DFT results

Crystal  Symmetry  System  Method  Result  experimental value
AgPSe  Pnma  (011) surface plane  DFT-r2SCAN  work function 5.35 eV  -
Ni2InRhO6  R3  (0001) surface plane, slab: large  RPBE  adsorption energy of O by RPBE 2.94 eV; adsorption energy of OOH by RPBE 3.99 eV; adsorption energy of O less that of OOH by RPBE -1.05 eV  -
BaCdThTe4  Ama2  -  r2SCAN+rVV10  net magnetic moment 0.00 μB/atom  -
MgSc8(SH)6Se2S8  C2  -  DFT-r2SCAN  formation energy -1.51 eV/atom  -
BaTeS3  Pnma  Sb on Te's site  r2SCAN, against HSE06's band edges  defect's acceptor level, above the valence-band top 1.04 eV; defect's deepest level, from the nearer band edge 1.04 eV  -
Cu2B2O5  P-1  -  DFT-HSE06  formation energy -1.69 eV/atom  -
ThZnAsN  P63mc  -  DFT-r2SCAN  density 8.30 g/cm³; energy above competing phases 19 meV/atom; cohesive energy 5.07 eV/atom  -
ZrCl2  P63/mmc  -  HSE06+D3  volume 20.4 Å³/atom  ZrCl2 (R3m): volume 21.33 Å³/atom (diffraction)